Simulation summary

With HSE06 hybrid DFT, we obtain for Ni7Sn in P-6m2, hexagonal (fixed Ni7Ge cell) a computed energy gap of 0.0 eV. Calculations on HfAl2F8 in C2/m, monoclinic (under biaxial strain of +2% in the (010) plane) with evGW@r2SCAN yield a computed energy gap of 7.6 eV. With r2SCAN meta-GGA, we obtain for Ti3NbC2N2 in R3m (-4.5% uniaxial strain along [11-20], other dimensions held) a computed energy gap of 0.0 eV. Calculations on molybdenum diselenide in C2/m, monoclinic (fixed MoTe2 cell) with HSE06 hybrid DFT yield a computed energy gap of 0.0 eV. When unstrained MoSe2 (2H, P63/mmc) is measured, the band gap is 1.08 eV (300 K, photocurrent spectroscopy). Calculations on B7N4P3 in I-4m2, tetragonal (+1% [100] uniaxial strain) with HSE06 hybrid DFT yield a computed energy gap of 1.5 eV. With r2SCAN+rVV10, we obtain for NiRu6Al in P4/mmm a computed energy gap of 0.0 eV. With MN15-L, we obtain for tetragonal TiIr (+0.8% [110] uniaxial strain) a computed energy gap of 0.0 eV. In experiments on unstrained TiIr (phase not stated), the band gap is 0 eV (a metal, no gap). Calculations on β-tetrathiafulvalene (C6H4S4) (at 4 GPa) with HSE06+D3(BJ) yield a computed energy gap of 2.2 eV. With LAK, we obtain for LaSb2O4Cl in P4/mmm, tetragonal a computed energy gap of 1.3 eV. With HSE06 hybrid DFT, we obtain for Sn3Ge2 in Cm (+1.2% shear strain between [100] and [010]) a computed energy gap of 0.0 eV. With r2SCAN meta-GGA, we obtain for ordered CdPbSe1.5Te0.5 in P3m1, trigonal a computed energy gap of 1.1 eV. With r2SCAN+D4, we obtain for ordered Rb2K0.5Na0.5As in P-6m2, hexagonal (fixed Rb4KNaSb2 cell) (remark: doubtful: the smearing may have much effect on the result) a computed energy gap of 0.2 eV. With N12-SX, we obtain for HfAgZn2 in Fm-3m, cubic a computed energy gap of 0.0 eV. With HSE06 hybrid DFT, we obtain for Co2Ni2GeSi in P4mm (on the lattice of Pt2Ni2GeSi) a computed energy gap of 0.0 eV. Calculations on CoCu3 in Pm-3m (spins parallel) with WC yield a computed energy gap of 0.0 eV. With r2SCAN+SOC, we obtain for CsCl-type InLa in Pm-3m (on the lattice of MgLa) a computed energy gap of 0.0 eV. Calculations on AuCuBi2O2Se2 in P-4m2, tetragonal with revTPSS yield a computed energy gap of 0.1 eV. With DFT (PBEsol), we obtain for MoSeTe in P3m1 (on the lattice of MnSeTe) a computed energy gap of 0.0 eV. Calculations on Cd3Zn2STe4 in R3m with r2SCAN meta-GGA yield a computed energy gap of 0.6 eV. Calculations on EuCuAs in I41md, tetragonal with HSE06 hybrid DFT yield a computed energy gap of 0.0 eV. Experimentally, EuCuAs (hexagonal BeZrSi-type, P63/mmc) has a band gap of 0 eV (metallic, no gap). With vdW-DF3-opt2, we obtain for ordered IrGa0.2Al0.8 in P4/mmm, tetragonal (strained +3% in shear between [110] and [001]) a computed energy gap of 0.0 eV. With DFT (PBEsol), we obtain for Pt5Cu7 in Cm, monoclinic (under biaxial strain of -3% in the (001) plane) a computed energy gap of 0.0 eV. Calculations on Ag2TeBr6 in R-3 (R-3 order with 33% unlike pairs) with HSE06+D3(BJ) yield a computed energy gap of 0.0 eV. With DD-RSH-CAM, we obtain for C2Cl4N3P in Cmcm, orthorhombic (at 1 GPa) a computed energy gap of 7.0 eV.